1. tetragonal Pd₅Ge₇ (space group #107): r²SCAN lowest q = 0 optical phonon frequency ν_opt (minus sign if imaginary) 55.16 cm-1
2. orthorhombic Ti₂Cr (space group #63), -1.2% strain applied along the [010] axis: r²SCAN atomic volume 15.0 Å³ per atom
3. α-calcium fluoride, applied [110]–[001] shear of +2.25%: AM05 (remark: without LO-TO splitting) highest Γ-point phonon frequency 317 cm-1 [experimental value: unstrained CaF2 (fluorite, Fm-3m): highest zone-centre phonon = 323 cm⁻¹ (single crystal, 300 K, Raman spectroscopy)]
4. cubic Mg₃ZnTe₄ (space group #215), (111) biaxial strain, ε = +3%: GGA-PBEsol (remark: without LO-TO splitting) highest Γ-point phonon frequency 261 cm-1